First-principles data

HSE06 hybrid DFT run on InSn2I5 (space group I4/mcm) finished: calculated Eg = 1.95 eV
r2SCAN meta-GGA run on Na6ScNb3Si6O24 (space group P1) finished: calculated minimum direct band gap = 3.59 eV
r2SCAN meta-GGA run on Ni3Ir2 (space group C2/m) finished: formation energy from the elements = 0.01 eV atom⁻¹
r2SCAN+U+rVV10 run on Mn3PtO8 (space group R-3m) finished: theoretical density = 6.24 g cm⁻³, energy relative to the most stable decomposition products = 98 meV atom⁻¹
r2SCAN meta-GGA run on Zr2SeS2 (space group C2/m) finished: bulk modulus B0 = 79 GPa
r2SCAN meta-GGA run on CoSc8Al7F48 (space group R-3), (110) surface finished: surface energy σ = 0.78 J/m²
r2SCAN meta-GGA run on BaLa2Sc2O7 (space group I4/mmm) finished: volume = 14.5 Å³/atom
r2SCAN meta-GGA run on Pr2Zn2I (space group P-6m2) finished: volume = 27.8 Å³/atom
r2SCAN+rVV10 run on Pd2S3 (space group Pmmn), (001) surface finished: VBM depth below vacuum = 5.11 eV
r2SCAN meta-GGA run on Ga5As3Te3 (space group Cm) finished: formation energy from the elements = -0.40 eV atom⁻¹
r2SCAN+rVV10 run on HgInPTe (space group R3m) finished: formation energy from the elements = -0.21 eV atom⁻¹
r2SCAN meta-GGA run on BaCu2O2 (space group I41/amd) finished: bulk modulus B0 = 76 GPa
r2SCAN meta-GGA run on Eu2In3Al (space group P3m1), (0001) surface (remark: on the Eu side of (0001), next to Al, Eu and In) finished: activation barrier Ea for N2(ads) dissociation calculated with the r2SCAN functional = 1.44 eV, r2SCAN N2(g) dissociative chemisorption barrier = 0.72 eV, r²SCAN co-adsorption energy of adjacent N2 fragments = 0.53 eV, r2SCAN TS energy for N2 dissociation relative to the gas-phase molecule and clean surface = 0.718 eV
r2SCANh run on Cu18MgSc17O36 (space group P-3m1) finished: theoretical density = 4.59 g cm⁻³, energy relative to the most stable decomposition products = 12 meV atom⁻¹
r2SCAN meta-GGA run on ZrNb3Al2C2 (space group Cm) finished: G-modulus = 109 GPa, Young's modulus (Y) = 270 GPa
HSE06 hybrid DFT run on tetragonal PbWO4 finished: calculated minimum direct band gap = 4.71 eV, calculated band gap including spin-orbit coupling = 4.30 eV, theoretical density = 8.25 g cm⁻³, energy relative to the most stable decomposition products = -53 meV atom⁻¹; vs lab value: optical gap = 4.3 eV (exciton peak from polarized reflectivity), band gap = 3.9 eV (scheelite), density = 8.3 g/cm³ (scheelite, single crystal)
r2SCAN meta-GGA run on Ba2AlGe2 (space group Ibam) finished: bulk modulus B0 = 34 GPa
r2SCAN+rVV10 run on Ga15OsSe40 (space group P1) finished: G-modulus = 14 GPa, Young's modulus (Y) = 33 GPa
r2SCAN meta-GGA run on C40 NbSi2 (space group P6222), (10-11) surface (remark: on (10−11), next to Si) finished: r2SCAN H2O(g) dissociative chemisorption barrier = 0.14 eV, activation barrier Ea for H2O(ads) dissociation calculated with the r2SCAN functional = 0.43 eV, r2SCAN TS energy for H2O dissociation relative to the gas-phase molecule and clean surface = 0.136 eV
r2SCAN+rVV10 run on ZnAlAsSe (space group R3m) finished: Wulff shape flatness = 1, Wulff-averaged surface energy = 0.78 J/m², sphericity of the Wulff shape = 0.905
r2SCAN meta-GGA run on TiMo2B2 (space group P4/mbm), (111) surface finished: WF = 4.55 eV
HSE06 hybrid DFT run on K2AgAs (space group Cmcm) finished: calculated Eg = 1.82 eV
r2SCAN meta-GGA run on ScCoSi (space group P4/nmm), (001) surface finished: WF = 3.27 eV
r2SCAN+U run on NiSeO3 (space group Pnma) finished: theoretical density = 5.59 g cm⁻³, energy relative to the most stable decomposition products = 17 meV atom⁻¹
r2SCAN+rVV10 run on CuV2Te4 (space group C2/m) (remark: the magnetic order is undecided) finished: highest magnetic moment on any atom = 1.96 μB, net magnetization = 0.27 T, abs((N_↑ − N_↓)/(N_↑ + N_↓)) at EF = 14 %, lowest energy among non-FM spin configurations, referenced to FM = 4 meV per magnetic atom
r2SCAN meta-GGA run on Sc3MgPt2 (space group Fd-3m) finished: net spin moment = 0.00 μB per atom
r2SCAN meta-GGA run on CaAg2Al3 (space group P6/mmm) finished: theoretical density = 4.86 g cm⁻³, energy relative to the most stable decomposition products = -29 meV atom⁻¹, energy of cohesion = 3.41 eV atom⁻¹, D(EF) = 0.25 per eV per atom
r2SCAN meta-GGA run on Fe4Pt (space group I4/m), fluorine interstitial (F(i)) (remark: with a doubt in its output) finished: binding energy (BE) of one additional F atom = -0.19 eV
HSEsol run on Mg2Ni3O8 (space group C2/m) finished: calculated minimum direct band gap = 2.83 eV, theoretical density = 4.83 g cm⁻³, energy relative to the most stable decomposition products = 125 meV atom⁻¹
r2SCAN+rVV10 run on Ca3Zr2O7 (space group Cmcm) finished: volume = 13.5 Å³/atom
r2SCAN meta-GGA run on La3BiS6 (space group R-3) finished: volume = 29.8 Å³/atom
the study of doping limits (r2SCAN, against HSE06's band edges) run on Ti2Sn3O10 (space group P-421m) finished: p-type dopability limit above the valence band edge = 1.62 eV, n-type dopability limit below the conduction-band minimum (CBM) = -0.14 eV